At the PET-MAD-S 1.6 (machine-learned potential) level, Ti7As [I4/mmm] (remark: without LO-TO splitting) shows a highest phonon wavenumber at q = 0 (without LO–TO splitting) of 264 cm-1. According to PBEsol, orthorhombic Lu₂Cu₂SrPbS₆ [Amm2] (-0.75% strain applied along the [100] axis) has a volume per atom of 20.1 Å³/atom. According to LDA, cubic Fe₃Pt [Pm3̄n] (moments aligned in the same direction) has an electronic density of states near the Fermi level (within about 0.2 eV) of 1.094 states/eV per atom, a spin polarization near the Fermi level of -39.80 % and a largest single-site spin moment (m_max) of 2.591 Bohr magnetons. In experiments on Fe3Pt (Pm-3m), the ordered moment is 2.7 μB (for Fe). According to MACE-MPA-0 (machine-learned potential), rutile-type zirconium(IV) oxide [P4₂/mnm] has a volume per atom of 13.3 Å³/atom. Measurements on ZrO2 (P21/c) find a volume of 11.74 Å³/atom (diffraction). According to HSE12s, orthorhombic Pd₂CdAuZn [Cmcm] has a volume per atom of 16.1 Å³/atom. According to PBEsol, tetragonal Ti₄NbCo₅ [P4/mmm] (biaxial ε∥ = -2.4%, (100) plane) (remark: doubtful) has an electronic density of states near the Fermi level (within about 0.2 eV) of 1.101 states/eV per atom, a largest single-site spin moment (m_max) of 0.000 Bohr magnetons and a strain energy per atom of 3.823 meV per atom. According to r2SCAN, tetragonal Sc₄RuCo [P4/mmm] (+1.5% biaxial strain parallel to (001), zero out-of-plane strain) has a calculated E_gap of 0.00 eV. At the vdW-DF-C09 level, Sr2TiO3F2 [P4/nmm] shows a calculated E_gap of 2.26 eV. When Sr2TiO3F2 (P4/nmm) is measured, the band gap is 3.36 eV (powder, 295 K, diffuse reflectance). According to r2SCAN, trigonal CoAu₂Ga₂ [P3m1] (remark: doubtful) has a lowest optical phonon frequency at Γ (imaginary shown as negative) of 59.04 cm-1. According to PBEsol, orthorhombic Ge₇C [Pmm2] has an electronic density of states near the Fermi level (within about 0.2 eV) of 0.071 states/eV per atom. According to r2SCAN, tetragonal Ta₅Ga₃ [I4/mcm] (+1.6% biaxial strain parallel to (110), zero out-of-plane strain) (remark: doubtful) has a strain energy per atom of 11.38 meV per atom. At the rVV10 level, rhombohedral SrPb₂Br₆ [R3̄m] shows an elastic tensor component C13 of 14.32 GPa, an elastic tensor component C33 of 19.46 GPa, an elastic tensor component C44 of 9.07 GPa and a ν_VRH of 0.316. According to HSE06, cubic Co₂FeGa [Fm3̄m] has a volume per atom of 12.0 Å³/atom. Experimentally, it has a volume of 11.80 Å³/atom (diffraction). According to r2SCAN, rock-salt lead monotelluride (shear strain of +2.4% between the [110] and [001] directions) has a strain energy per atom of 0.966 meV per atom and a τ of 0.370 GPa. According to PBEsol, BaIrPbO6 [P312] has an electronic density of states near the Fermi level (within about 0.2 eV) of 0.652 states/eV per atom, a spin polarization near the Fermi level of 32.90 % and a largest single-site spin moment (m_max) of 0.469 Bohr magnetons. According to r2SCAN, tetragonal La₅AuS₈ [I4̄] has a calculated lowest direct band-gap energy E_dir of 1.802 eV. According to PET-MAD-S 1.6 (machine-learned potential), tetragonal Sc₂Cu₂Ga [P4/mbm] has an elastic tensor component C44 of 43.20 GPa, a ν_VRH of 0.330, an isotropic aggregate VP of 4.715 km/s, a speed of sound (shear waves, polycrystal) of 2.377 km/s and a θD^el of 309.7 K. According to mBJ, orthorhombic Sb₂S₂Se [Immm] (remark: doubtful) has a strong optical absorption onset E_onset at 10 μm⁻¹ of 0.797 eV. According to PBEsol, cubic ZrRuCo₄ [F4̄3m] has an electronic density of states near the Fermi level (within about 0.2 eV) of 1.119 states/eV per atom, a spin polarization near the Fermi level of -57.07 % and a largest single-site spin moment (m_max) of 1.444 Bohr magnetons. At the SCAN level, rhombohedral SrSnHf₂O₆ [R3] shows a reciprocal of the direction-averaged inverse hole effective mass of 1.201 m0. At the PBEsol+DMFT level, orthorhombic NbZrB₂ [Amm2] (remark: doubtful: differences from other cells or methods may come from unequal k-meshes, smearings or other settings) shows a m*/m_band of 1.050. According to BEEF-vdW, rhombohedral BeHgZn₂Te₄ [R3m] has a lowest optical phonon frequency at Γ (imaginary shown as negative) of 18.12 cm-1. At the TASK level, tetragonal SrCaFe₂O₄ [I4/mmm] shows an electronic density of states near the Fermi level (within about 0.2 eV) of 0.225 states/eV per atom, a spin polarization near the Fermi level of -61.78 % and a largest single-site spin moment (m_max) of 3.690 Bohr magnetons. According to PBEsol, monoclinic Y₂Zn₂Cu [C2/m] has a θD^el of 248.4 K. According to PBEsol, tetragonal Ru₂Al₃ [I4/mmm] has a volume per atom of 13.5 Å³/atom. At the HSE06 level, Sr4SbPBr2 [P21/m] shows a volume per atom of 35.0 Å³/atom. At the EAM (force field) level, tetragonal NiAg₈ [I4/mmm] shows a lowest optical phonon frequency at Γ (imaginary shown as negative) of 85.36 cm-1. At the GFN1-xTB (tight binding) level, rhombohedral ZrNb₃Se₈ [R3̄m] (biaxial ε∥ = +2.4%, (0001) plane) (remark: doubtful: it relaxed to a cell whose proportions differ from the given one's by over 8%) shows a volume per atom of 20.0 Å³/atom. According to PBEsol, tetragonal Zn₂N [P4₂/mnm] (with the lattice vectors of Co₂N) has a spectral reflectance at 589 nm of 16.88 %, a RI at 589 nm of 1.321, an extinction coefficient at 589 nm of 0.985, a RI at 193 nm of 2.022 and an extinction coefficient at 193 nm of 1.142. At the PBEsol level, FeSbO4 [I41md] shows a spectral reflectance at 589 nm of 18.66 %, a RI at 589 nm of 2.248, an extinction coefficient at 589 nm of 0.711, a RI at 193 nm of 1.688 and an extinction coefficient at 193 nm of 1.166. At the r2SCAN level, tetragonal Ba₃In₂O₆ [I4/mmm] (-2.4% biaxial strain parallel to (001), zero out-of-plane strain) shows a mean nearest-neighbor separation of 2.232 Å, a minimum first-shell distance around O of 2.087 Å and a distance from O to its farthest first-shell neighbor of 2.095 Å. According to PET-OMAD-S (machine-learned potential), monoclinic Li₂HgSnSSe₃ [Cm] has a volume per atom of 24.8 Å³/atom.